First-principles data

Q: What does GFN1-xTB (tight binding) give for Ge4SiC5 (space group R3m)?
A: The theoretical electronic band gap is 0.00 eV.

Task: estimate the PET-MAD-S 1.6+D3(BJ) (machine-learned potential) result for As1 La1 Se1 Sr1 (space group C2, no. 5).
Answer: volume 29.8 Å^3/atom

Q: What does HSE06 give for Cu1 Ru1 Sr2 Zn6 (space group C2/m, no. 12) (biaxially strained by +3% in the (001) plane)?
A: The density of states within about 0.2 eV of the Fermi energy is 0.299 states/eV per atom, the total energy per atom referenced to zero strain is 6.095 meV per atom and the mean in-plane stress σ∥ (positive = tensile) is 1.447 GPa.

Q: What does LAK give for Hf2 P1 Si1 Te2 (space group P-4m2, no. 115)?
A: The density of states within about 0.2 eV of the Fermi energy is 0.189 states/eV per atom.

Q: What does PBEsol give for ordered Ga0.8Al0.2Sb (space group Cm, no. 8) (remark: doubtful: it relaxed to a cell whose proportions differ from the given one's by over 8%)?
A: The lowest zone-center optical phonon frequency (negative if imaginary) is 30.71 1/cm.

Task: estimate the HSE06 result for Ca2 O8 Se1 W1 (space group P2/c, no. 13) (+1.5% uniaxial strain parallel to [100]).
Answer: volume 13.0 Å^3/atom

Task: estimate the PET-OMAD-S (machine-learned potential) result for Ag2HgSiS3Te (space group Cm).
Answer: ΔEf -0.27 eV atom⁻¹

Q: What does r2SCAN give for Mn4 Pt1 Rh1 (space group F-43m, no. 216) (remark: not the ground state)?
A: The net magnetic moment μ is 1.11 Bohr magnetons per atom.

Q: What does rVV10 give for H46 N2 O2 Si20 Zn2 (space group P-1, no. 2)?
A: The volume is 13.4 Å^3/atom.

Task: estimate the r2SCAN+D3(BJ) result for S2 Ta1 (space group R-3m, no. 166) (+3.6% uniaxial strain parallel to [11-20]).
Answer: density of states within about 0.2 eV of the Fermi energy 0.533 states/eV per atom, total energy per atom referenced to zero strain 11.38 meV per atom and axial stress under uniaxial loading (tensile positive) 5.196 GPa

Q: What does HISS give for O4 Ta1 Ti1 (space group P2/c, no. 13)?
A: The net magnetic moment μ is 0.17 Bohr magnetons per atom.

Task: estimate the PBEsol result for ordered AlAs0.8Sb0.2 (space group Imm2, no. 44) (biaxially strained by +3.6% in the (001) plane).
Answer: volume 24.9 Å^3/atom

Task: estimate the HSE06 result for Ba3Y4O9 (space group R3) (+2.4% biaxial strain in the (0001) plane, other dimensions held).
Answer: theoretical lowest direct bandgap 4.740 eV
Measurements on unstrained Ba3Y4O9 (R3) find a band gap of 5.59 eV (powder, diffuse reflectance).

Task: estimate the SevenNet-l3i5+D3(BJ) (machine-learned potential) result for Ag4 F2 S1 (space group I4/mmm, no. 139).
Answer: volume 19.6 Å^3/atom

Q: What does GW (G0W0@r2SCAN) give for Be1 Mg2 Se4 Sn1 (space group C2/m, no. 12)?
A: The theoretical electronic band gap is 0.82 eV.

Task: estimate the SevenNet-l3i5 (machine-learned potential) result for GdAgOSe (space group P4/nmm).
Answer: lowest zone-center optical phonon frequency (negative if imaginary) 31.03 1/cm

Q: What does r2SCAN give for Ni3O (space group P6322) (remark: doubtful)?
A: The ΔEf is -0.12 eV atom⁻¹.

Q: What does LDA give for Ni2 Ru3 (space group Immm, no. 71)?
A: The density of states within about 0.2 eV of the Fermi energy is 1.368 states/eV per atom.

Q: What does HSE06+D3 give for Ge1 I3 (space group R-3, no. 148)?
A: The theoretical lowest direct bandgap is 3.006 eV.

Task: estimate the N12 result for Co3FeNi2 (space group P3m1).
Answer: density of states within about 0.2 eV of the Fermi energy 1.240 states/eV per atom, spin polarization around the Fermi energy -61.52 % and maximum site-projected spin moment 2.208 μB

Q: What does TASK give for As1 In1 Mg1 Se1 (space group R3m, no. 160)?
A: The direction-averaged hole mass mh (harmonic mean) is 0.228 mₑ.

Task: estimate the PBEsol result for Cd1 Mg2 O4 Zn1 (space group P3m1, no. 156) (biaxially strained by +1.2% in the (0001) plane) (remark: without LO-TO splitting).
Answer: top zone-centre optical mode 598 1/cm

Task: estimate the r2SCAN result for C4 Nb2 Ti3 (space group C2/m, no. 12) (biaxially strained by -3.6% in the (010) plane).
Answer: longest Nb–X distance (X = first-shell neighbor) 2.157 Å and strain component in the direction normal to (010) 2.041 %

Task: estimate the CAM-B3LYP result for Al1 Cd1 In1 Se4 (space group I-4, no. 82) (at the lattice parameters of MgInAlSe4).
Answer: theoretical lowest direct bandgap 4.876 eV